{"compound": "rhombohedral Y₈Se₃", "space_group": "R-3m", "method": "r2SCAN+rVV10", "average volume per atom [Å³/atom]": 29}
{"compound": "NiW8", "space_group": "I4/mmm", "method": "MACE-MPA-0 (machine-learned potential)", "enthalpy of formation [eV/atom]": 0.1}
{"compound": "tetragonal TbCuAs₂", "space_group": "P4/nmm", "system": "(001) in-plane biaxial strain of -0.75%", "method": "SevenNet-l3i5 (machine-learned potential)", "strain energy per atom [meV per atom]": 0.943, "⟨σ_∥⟩ (tension positive) [GPa]": -1.075}
{"compound": "Y4PdCu2Zn", "space_group": "R-3m", "method": "vdW-DF-cx", "density of states within about 0.2 eV of the Fermi energy [states/eV per atom]": 0.603}
{"compound": "tetragonal La₂AsBi", "space_group": "P4/mmm", "system": "cell parameters taken from Y₂AsBi", "method": "LDA (VWN)+SOC", "density of states within about 0.2 eV of the Fermi energy [states/eV per atom]": 0.124}
{"compound": "orthorhombic Nb₅Pb", "space_group": "Cmmm", "method": "PET-OMat-S (machine-learned potential)", "enthalpy of formation [eV/atom]": 0.1}
{"compound": "tetragonal VW₄Si₃", "space_group": "I4/mcm", "method": "DFT-PBEsol", "enthalpy of formation [eV/atom]": -0.4}
{"compound": "Mn6GaGe", "space_group": "P-6m2", "method": "DFT-r2SCAN", "shear sound speed (polycrystalline) [km s⁻¹]": 2.973, "Θ_D (elastic) [K]": 399.3}
{"compound": "triclinic C₄H₈N₃O₄P", "space_group": "P1", "method": "MN12-SX", "calculated E_g^dir [eV]": 4.729}
{"compound": "cubic In₇Te", "space_group": "Fm-3m", "system": "[111] axis strained uniaxially by +1.6%", "method": "DFT (LDA)", "remark": "doubtful: the k-mesh, or the interpolation on it, may be too coarse", "density of states within about 0.2 eV of the Fermi energy [states/eV per atom]": 0.384}
{"compound": "tetragonal MoMnNi₂", "space_group": "I4/mmm", "method": "AM05", "enthalpy of formation [eV/atom]": 0.0}
{"compound": "tetragonal lithium hexafluorotitanate", "space_group": "P4₂/mnm", "method": "TASK", "hole effective mass (harmonic mean over directions) [m₀]": 3.770}
{"compound": "tetragonal Ba₂Pt₃CuSn₄", "space_group": "P-4m2", "method": "PET-OMat-S (machine-learned potential)", "average volume per atom [Å³/atom]": 25}
{"compound": "36H-silicon carbide", "system": "[0001] axis strained uniaxially by +3%", "method": "DFT (LDA)", "calculated bandgap [eV]": 1.7, "experiment": "unstrained SiC (8-layer polytype, P63mc): band gap = 2.8 eV (optical)"}
{"compound": "triclinic C₇H₅Br₂NO₂", "space_group": "P-1", "system": "under 1 GPa", "method": "HSE06+D3(BJ)", "average volume per atom [Å³/atom]": 11, "experiment": "C7H5Br2NO2 (P-1) at ambient pressure: volume = 12.35 Å³/atom (293 K, diffraction)"}
{"compound": "rhombohedral HgZnSSe", "space_group": "R3m", "method": "DFT-r2SCAN", "enthalpy of formation [eV/atom]": -0.5}